Simulation summary

Calculations on CaRh3SiB [P-6m2, No. 187] with DFT (r2SCAN) yield a calculated band gap of 0.00 eV.
Calculations on YRh3B2 [P6/mmm, No. 191] with DFT (r2SCAN) yield a magnetic moment of 0.00 μB/atom.
With DFT-PBE, we obtain for Tl2Ca2O5 [Cmcm] a volume of 14.5 Å³/atom.
Calculations on KU4O9(OH)3 [R3, No. 146] with r²SCAN+U yield a formation energy of -2.80 eV/atom.
With DFT (r2SCAN), we obtain for PaRu3B [Pm-3m, No. 221] a volume of 14.5 Å³/atom.
With r²SCAN+rVV10, we obtain for K2NbVN4 [Pmma, No. 51] a volume of 15.6 Å³/atom.
Calculations on Au2Sb3 [R-3m] with r²SCAN+rVV10 yield a bulk modulus of 76 GPa.
With DFT (r2SCAN), we obtain for EuBi2O4Cl [P4/mmm] a volume of 17.1 Å³/atom. When EuBi2O4Cl (P4/mmm) is measured, the volume is 16.82 Å³/atom (diffraction).